DFT results

Cd2SeTe (space group P3m1) (at 8 GPa) was studied in GW (G0W0@PBE), where its computed direct band gap equals 1.076 eV. Within PBEsol+D3, the magnesium gallium aluminum oxide MgGaAlO4 (space group Imma) is found to have a computed direct band gap of 3.987 eV. the tantalum niobium oxide Ta3NbO10 (space group Amm2) (-3.6% biaxial strain in the (001) plane) was studied in HSE06@PBE, where its computed direct band gap equals 5.006 eV. GaSBr (space group Pmmn) (-3.6% uniaxial strain along [010]) was studied in HSE06@PBE, where its computed direct band gap equals 2.096 eV. A two-dimensional crystal of molybdenum oxide MoO3 was studied in PBE, where its computed direct band gap equals 2.572 eV. 1T-SnS2 was studied in PBEsol, where its computed direct band gap equals 1.599 eV. Measurements on it find a smallest direct gap of 2.88 eV (optical measurement). sphalerite ZnSe was studied in r2SCAN, where its computed direct band gap equals 1.873 eV. Experiment gives it a band gap of 2.58 eV (298 K). Within PBE0@PBE, the magnesium tin oxide MgSnO3 (space group R32) is found to have a computed direct band gap of 4.770 eV. Within AM05, Al4AsP3 (space group P-43m) is found to have a computed direct band gap of 1.234 eV. the thallium indium chloride Tl2InCl3 (space group Cmmm) (on the lattice of Tl2InBr3) was studied in PBEsol, where its computed direct band gap equals 1.638 eV. Hg4SSe3 (space group P3m1) (on the lattice of Cd4SSe3) was studied in r²SCANh (remark: doubtful: the k-mesh, or the interpolation on it, may be too coarse), where its computed direct band gap equals 0.253 eV. pyrochlore Pb2Ta2O7 (space group Fd-3m) was studied in HSE06, where its computed direct band gap equals 2.619 eV.